Calculated properties

r2SCAN gives MgAl₂Se₂S₂ (P4̄, No. 81) a volume of 24 Å³/atom.

HSE06 predicts that CuMn₂NbO₆ (R3, No. 146) has a volume of 11 Å³/atom.

r2SCAN gives In4SiO8 (C2/m) (at 12 GPa) a volume of 12 Å³/atom.

MACE-MPA-0 (machine-learned potential) predicts that Mn₃FeAl₄ (P4/mmm, No. 123) has a volume of 13 Å³/atom.

As measured, unstrained NbCo2 (Fd-3m) has a volume of 12.95 Å³/atom (diffraction). PET-OMat-S (machine-learned potential) predicts that NbCo₂ (P6₃/mmc, No. 194) (biaxially strained by +1.6% in the (0001) plane) has a volume of 13 Å³/atom.

r2SCAN gives Ru₃Co₅ (Cmmm, No. 65) a volume of 12 Å³/atom.

As measured, Pt7Cu (Fm-3m) has a volume of 14.77 Å³/atom (diffraction). GFN1-xTB (tight binding) predicts that Pt₇Cu (Fm3̄m, No. 225) has a volume of 17 Å³/atom.

MACE-MPA-0 (machine-learned potential) predicts that CoAg₄Cu₃ (P3m1, No. 156) (biaxially strained by -1.5% in the (101̄0) plane) has a volume of 15 Å³/atom.

r2SCAN+D3(BJ) gives C₂ZnN₂Se₂ (C2/m, No. 12) (at 0.5 GPa) a volume of 18 Å³/atom.

Measurements on unstrained BeSiN2 (Pna21) find a volume of 8.36 Å³/atom (diffraction). PBEsol gives orthorhombic beryllium silicon nitride (Pna2₁, No. 33) (biaxially strained by -1.5% in the (001) plane) a volume of 8 Å³/atom.

PBEsol predicts that Pd₃InSn₂ (P6/mmm, No. 191) has a volume of 20 Å³/atom.

WC predicts that NaCl-type lutetium bismuthide (-1% uniaxial deformation along [001]) has a volume of 29 Å³/atom.

HSE06 predicts that Nb₃TaMo₄ (P4/mmm, No. 123) has a volume of 16 Å³/atom.

PBEsol predicts that Ir4Au5Ni (P4/mmm) has a volume of 15 Å³/atom.

When WO3 (P21/c) is measured, the volume is 13.22 Å³/atom (diffraction). PBEsol+SOC gives tungstic oxide (P6/mmm, No. 191) a volume of 11 Å³/atom.

Experimentally, MnFe2Si (Fm-3m) has a volume of 10.92 Å³/atom (diffraction). MS-B86bl predicts that MnFe₂Si (Fm3̄m, No. 225) has a volume of 11 Å³/atom.

EAM (force field) predicts that Ti2W5 (C2/m) (-0.8% uniaxial strain along [010]) has a volume of 16 Å³/atom.

r2SCAN+rVV10 gives VMnFeMg (P4₂/mmc, No. 131) (remark: doubtful) a volume of 15 Å³/atom.

r2SCAN+rVV10 predicts that nickel(III) sulfide (R3̄, No. 148) has a volume of 15 Å³/atom.

PBEsol gives Ti₂CrRuN₄ (P6̄m2, No. 187) a volume of 9 Å³/atom.

r2SCAN predicts that BaPbTa₂S₆ (P4/mmm, No. 123) has a volume of 23 Å³/atom.

PET-OMAD-S (machine-learned potential) predicts that Hf₂Nb₇C₆ (P1, No. 1) has a volume of 13 Å³/atom.

PBEsol predicts that LaY3As4 (Cmmm) has a volume of 25 Å³/atom.

r2SCAN gives TiMnAs (P-62m) (remark: doubtful) a volume of 15 Å³/atom.

rigid-ion Morse (force field) predicts that MgZn₃O₄ (Pm, No. 6) has a volume of 12 Å³/atom.

revPBE0 gives LiLa2TaO6 (P21/c) (at 3 GPa) a volume of 13 Å³/atom.

PET-MAD-S 1.6 (machine-learned potential) gives BaZrAs₂ (P6₃/mmc, No. 194) (biaxially strained by -1% in the (101̄0) plane) a volume of 27 Å³/atom.

r2SCAN gives AgSc₄AlSe₈ (P4̄2m, No. 111) (+1.2% uniaxial deformation along [100]) a volume of 29 Å³/atom.

MEAM (force field) gives MnFeCo₃Ni₃ (Cccm, No. 66) (biaxially strained by -1% in the (001) plane) a volume of 11 Å³/atom.

PET-OMat-S (machine-learned potential) predicts that Zn₆NSbBi₂ (Fm3̄m, No. 225) has a volume of 21 Å³/atom.

r2SCAN gives HfZrSi₂O₈ (P4̄2m, No. 111) a volume of 10 Å³/atom.

When Al2SiO5 (Pnnm) is measured, the volume is 10.69 Å³/atom (diffraction). PBEsol predicts that Al₂SiO₅ (Pnnm, No. 58) has a volume of 11 Å³/atom.